Calculated properties

* Ga4Al2O9 (#165): an optimally tuned hybrid with spin-orbit coupling computed bandgap energy 6.5 eV
* RbCuH2 (#71): HSE computed Eg^dir 2.56 eV
* CuGe2P3 (Cc): HSE computed bandgap energy 0.7 eV; vs expt.: CuGe2P3 (phase not stated): band gap = 0.9 eV (298 K)
* Zr3Mo3SiP2 (#189): r²SCAN E_form -1.0 eV/atom
* ScZrSi4 (Amm2): r²SCAN E_form -0.6 eV/atom
* CaIn2S4 (#164), gap: own, wavelength: 589, thickness: 500: an independent-particle absorption spectrum (r2SCAN, shifted to LDA's gap) computed optical absorption edge minus bandgap 0.93 eV, spread in the absorption edge across light polarizations 0.73 eV, linear absorption coefficient at a wavelength of 589 nm 2.37 per μm, photovoltaic efficiency limit for an absorber thickness of 500 nm 6.6 %
* NbTe4 (#124): r2SCAN+rVV10 transparency bandwidth above the lowest plasmon energy 0.16 eV, hyperbolic bandwidth 0.01 eV, C* (CIE L*C*h) 1, lightness in CIE L*a*b* colour space 72, redness (a*) -1, color coordinate b* -1
* NbOCl3 (#113): r2SCAN+D4 (remark: without LO-TO splitting) maximum zone-center phonon frequency (no LO-TO splitting) 662 cm-1
* NaAu(SH)2 (#5): r²SCAN mass per unit volume 4.12 g cm⁻³, energy relative to the most stable decomposition products 23 meV per atom, cohesive energy Ec 2.98 eV/atom
* AgNO3 (#160): r2SCAN+rVV10 volume per atom 12 A^3/atom; vs expt.: AgNO3 (Pbca): volume = 12.97 Å³/atom (diffraction)
* LaIrAs (#109): linear response in PBEsol electron-phonon interaction constant λ 0.88; vs expt.: electron–phonon coupling constant = 0.58
* Na2LiGa3Te6 (I-42d): DD-r2SCANH with spin-orbit coupling excess of the smallest direct bandgap over the fundamental bandgap at the DD-r2SCANH level 0.00 eV
* Ba3PdGa5 (#189), wavelength: 633, thickness: 10: GGA-PBEsol C* (CIE L*C*h) 13, solar absorptance αs (flat surface) 44 %, visible light transmittance of a film 10 nm thick 48 %, hyperbolic bandwidth 0.00 eV, absolute reflectance anisotropy between polarizations at 633 nm 31 points, volume-normalized absorption cross-section of a small spherical particle in water, averaged over λ = 400–700 nm 22.9 μm² per μm³
* WGaAl4 (#182): GGA-PBEsol electrical resistivity of a square nanowire 8 nm wide at 300 K 32.3 μΩ-cm
* La3Si2O8Cl (#15): HSE computed bandgap energy 6.9 eV
* SrNiIn4 (#63): r²SCAN minimum over directions of the r2SCAN phonon-limited resistivity ρ at 300 K 11.04 μΩ-cm